{"formula": "K2NiF4-type RuSr2O4", "case": "-0.8% (001) biaxial strain", "xc": "revPBE", "net spin moment [μ_B/atom]": 0.00}
{"formula": "ramsdellite MnO2", "xc": "LDA+U", "remark": "not the ground state", "net spin moment [μ_B/atom]": 1.00}
{"formula": "Fe2BiScO6", "sg": "R3", "case": "spins antiparallel between neighbouring (0001) planes", "xc": "LDA", "net spin moment [μ_B/atom]": 0.00}
{"formula": "Co20Al3C6", "sg": "Fm-3m", "xc": "PBE", "net spin moment [μ_B/atom]": 0.53}
{"formula": "Pd3Co5Fe8", "sg": "Cmm2", "xc": "PBE", "net spin moment [μ_B/atom]": 2.01}
{"formula": "Cr2LaKO6", "sg": "P4/mmm", "case": "pressurized to 8 GPa", "xc": "r2SCAN", "net spin moment [μ_B/atom]": 0.40}
{"formula": "Sn2CoMnO6", "sg": "R3", "case": "-3.6% equibiaxial strain in (0001), other strain components zero", "xc": "PBE", "net spin moment [μ_B/atom]": 0.19}
{"formula": "NbCr3N4", "sg": "P4/mmm", "case": "using the Ti3NbN4 cell parameters", "xc": "revPBE", "net spin moment [μ_B/atom]": 1.04}
{"formula": "NiPtCoFe", "sg": "Pmmm", "case": "+0.8% (010) biaxial strain", "xc": "PBEsol", "net spin moment [μ_B/atom]": 1.39, "measured": "unstrained NiPtCoFe (alloy, Fm-3m): saturation moment per atom 1.452 μB (50 K, isothermal magnetization)"}
{"formula": "Bi2CoAlO6", "sg": "Pmm2", "xc": "rev-vdW-DF2", "remark": "not the ground state", "net spin moment [μ_B/atom]": 0.40}
{"formula": "AlFe3Ge", "sg": "Pm-3m", "xc": "PBE", "net spin moment [μ_B/atom]": 1.17}
{"formula": "Fe2AlB2", "sg": "Cmmm", "xc": "PBE", "net spin moment [μ_B/atom]": 0.53, "measured": "net moment 0.48 μB/atom (at 2 K, by magnetometry, on a single crystal)"}